When Ga2Na2OSe3 (C2, #5) (-0.5% uniaxial deformation along [010]) is calculated with PBEsol+D3(BJ), the calculated smallest direct gap is 1.898 eV. We ran MACE-MPA-0 (machine-learned potential) on InYCu4 (F-43m) (remark: without LO-TO splitting) and found that its top optical phonon is 234 cm⁻¹. We ran PBEsol on GeSi3TiV (C2, #5) and found that its density of states within about 0.2 eV of the Fermi level is 0.335 states/eV per atom, its shear modulus (Hill average) is 124.8 GPa, its Young's modulus (Hill average) is 297.3 GPa, its Drude plasma energy (mean over directions) is 3.797 eV, its resistivity times mean free path, ρλ (mean over directions) is 19.15 10⁻¹⁶ Ω m² and its Poisson's ratio (Hill average) is 0.191. When ordered Ga0.25Sc0.25In0.5N (Cm, #8) is calculated with LDA, the volume is 11.3 Å³ per atom. We ran vdW-DF-C09 on AuCdRhZn3 (I4/mmm, #139) (remark: doubtful: it includes the strain energy of another functional's geometry) and found that its energy of formation is -0.21 eV per atom. When MnP-type GeNi is calculated with r2SCAN, the density of states within about 0.4 eV of the Fermi level is 0.309 states/eV per atom. When Ti2TaAlC2 (P3m1) is calculated with r2SCAN, the resistivity from phonons at 300 K (in the basal plane) is 28.93 μΩ cm, the resistivity from phonons at 300 K (along c) is 84.34 μΩ cm, the electron-phonon coupling constant λ is 0.265 and the electrons' mean free path at 300 K is 9.489 nm. We ran MACE-MPA-0 (machine-learned potential) on InN4Sc2Y (I-4m2, #119) and found that its bulk modulus is 182 GPa. Experimentally, Ga3Sc (Pm-3m) has a volume of 17.17 Å³/atom (diffraction). We ran r2SCAN on Ga3Sc (Fm-3m, #225) and found that its volume is 18.2 Å³ per atom. When La2CrMoO8 (C2) is calculated with HSE06 (remark: doubtful), the net moment is 0.17 μB per atom. We ran PBEsol on NiO2Zn (Pmmm, #47) and found that its net moment is 0.00 μB per atom. We ran EAM (force field) on CoCu10Pt (C2/m, #12) (under an applied pressure of 3 GPa) and found that its volume is 11.4 Å³ per atom. When NY (P63/mmc, #194) is calculated with PBEsol (remark: without LO-TO splitting), the top optical phonon is 437 cm⁻¹. We ran LDA on AgFeNi5Pt (P4/mmm, #123) (remark: doubtful: it includes the strain energy of another functional's geometry) and found that its energy of formation is 0.09 eV per atom. We ran WC on AgCu5 (P4/mmm, #123) (-1.5% uniaxial deformation along [110]) and found that its volume is 12.2 Å³ per atom. When CeFe2Si2 (I4/mmm) is calculated with MGGAC, the calculated band gap is 0.00 eV. We ran r2SCAN+rVV10 on VMo2CrO6 (R3) (at 8 GPa) and found that its volume is 9.4 Å³ per atom. We ran PBEsol on NSnTi2 (R-3m, #166) and found that its density of states within about 0.2 eV of the Fermi level is 0.706 states/eV per atom and its mean Fermi velocity is 3.819 10⁵ m/s. We ran PET-OMAD-S+D3(BJ) (machine-learned potential) on Li2MgSe4Ti (P2/m, #10) (remark: without LO-TO splitting) and found that its top optical phonon is 341 cm⁻¹. When Al6IrPt4Rh (I4/mmm, #139) is calculated with r2SCAN, the volume is 14.2 Å³ per atom. We ran HSE06 on AlCuTe4Zn2 (I-42m, #121) and found that its calculated band gap is 2.19 eV. When NaGaSnO4 (I-4) (on the lattice of NaGaGeO4) is calculated with PBEsol, the calculated smallest direct gap is 2.398 eV. When ordered YHf0.75Zr0.25As (C2/m, #12) is calculated with r2SCAN, the volume is 21.9 Å³ per atom. We ran PBEsol on spinel Al2CdO4 (shear strain of +4.5% between the [110] and [001] directions) (remark: without LO-TO splitting) and found that its top optical phonon is 760 cm⁻¹.